Computed values

| crystal | space group | case | functional | remark | result | experiment |
|---|---|---|---|---|---|---|
| Ag40ZrSi7O32 | Cm | - | r²SCANh | - | heat of formation -1.0 eV per atom | - |
| PbZrO3 | Amm2 | (010) surface | r²SCAN+rVV10 | - | specific surface energy 1.5 J/m² | - |
| Mg2Ge2SbP3 | C2 | - | DFT-HSE06 | - | calculated energy band gap 1.6 eV | - |
| TaInSe2 | P-6m2 | - | r²SCAN+rVV10 | - | mean atomic volume 23 Å3/atom | - |
| GeSe | Cmcm | - | r²SCAN+D4 | - | bulk modulus B 26 GPa | GeSe (Pnma): bulk modulus = 37.9 GPa |
| Al2SrAs2 | P6_3/mmc | - | DFT-r2SCAN | - | bulk modulus B 61 GPa | - |
| LiSrSb | Pnma | (102) surface | DFT-r2SCAN | perhaps lowered by a distortion | specific surface energy 0.7 J/m² | - |
| Pt2Se3 | C2/m | neutral vacant Se site | DFT-r2SCAN | - | total magnetic moment difference (cell with one vacancy minus perfect cell) 0.00 Bohr magnetons | - |
| WZn2O4 | C2/c | As on the O site | r²SCAN, against HSE06's band edges | - | donor depth below Ec 1.02 eV; acceptor level above the VBM 0.85 eV; distance of the deepest charge transition level from the closer band edge 0.85 eV; defect-related photoluminescence (PL) peak energy 0.19 eV; classical capture barrier 0.01 eV | - |
| Pd12Y4P(100) | Im-3m | - | DFT-r2SCAN | - | specific surface energy 1.6 J/m² | - |
| InAg6Sb | Pmm2 | - | DFT-r2SCAN | - | heat of formation 0.0 eV per atom | - |
| Ta2PbO6 | Pnma | - | DFT-r2SCAN | - | ρ 9.15 g/cm3; formation energy with respect to competing phases 0 meV/atom; E_coh per atom 6.74 eV per atom | - |
| CuPtGe24Si32P6 | P1 | - | DFT-r2SCAN | - | ρ 3.86 g/cm3; formation energy with respect to competing phases 85 meV/atom; E_coh per atom 4.24 eV per atom | - |
| In2Ru | P4/mmm | - | DFT-r2SCAN | - | heat of formation -0.2 eV per atom | - |
| Y5SbTe4 | I4/mmm | - | DFT-r2SCAN | - | ρ 6.07 g/cm3; formation energy with respect to competing phases 22 meV/atom; E_coh per atom 4.74 eV per atom; Fermi-level density of states 0.54 per eV per atom | - |
| TiGeO4 | Cmmm | - | DFT-HSE06 | - | calculated direct gap Eg^dir 2.97 eV; calculated fundamental gap including spin–orbit effects 2.97 eV; ρ 5.20 g/cm3; formation energy with respect to competing phases 24 meV/atom | - |